Computed values

TiMoN2 in P-6, +1.5% biaxial strain in the (0001) plane
functional: optB88-vdW
density of states within about 0.4 eV of the Fermi level: 0.192 states/eV per atom

FeCo$_3$ in No. 65, -1.2% biaxial strain in the (001) plane
functional: GGA-PBEsol
lattice constant a: 4.880 Å
lattice constant b: 6.868 Å
lattice constant c: 2.500 Å
density: 9.220 g/cm³
mean distance to the nearest neighbour: 2.440 Å
shortest distance from Co to its first shell of neighbours: 2.440 Å

VMn$_2$Tl in No. 225
functional: MACE-MPA-0 (machine-learned potential)
shear modulus (Hill average): 50.70 GPa
Young's modulus (Hill average): 131.4 GPa
elastic constant C11: 143.3 GPa
elastic constant C12: 89.54 GPa
elastic constant C44: 77.46 GPa
Poisson's ratio (Hill average): 0.296

Zr2N2S in P-3m1
functional: GGA-PBE
volume: 14.7 Å³/atom
experiment: volume = 14.43 Å³/atom (diffraction)

ordered WSe$_{0.25}$Te$_{1.75}$ in No. 156, -3% uniaxial strain along [1-100], other dimensions held
functional: rev-vdW-DF2
electron effective mass: 0.43 m_e

Pb$_3$ZnSe$_4$ in No. 166
functional: GFN1-xTB (tight binding)
shear modulus (Hill average): 18.11 GPa
Young's modulus (Hill average): 50.33 GPa
elastic constant C11: 95.99 GPa
elastic constant C12: 64.48 GPa
elastic constant C13: 64.10 GPa
elastic constant C33: 107.2 GPa

Ti$_2$PtPdSi$_4$ in No. 6
functional: GGA-PBE
volume: 15.7 Å³/atom

In2AlAs3 in Cc
functional: GGA-PBE
formation energy: -0.32 eV/atom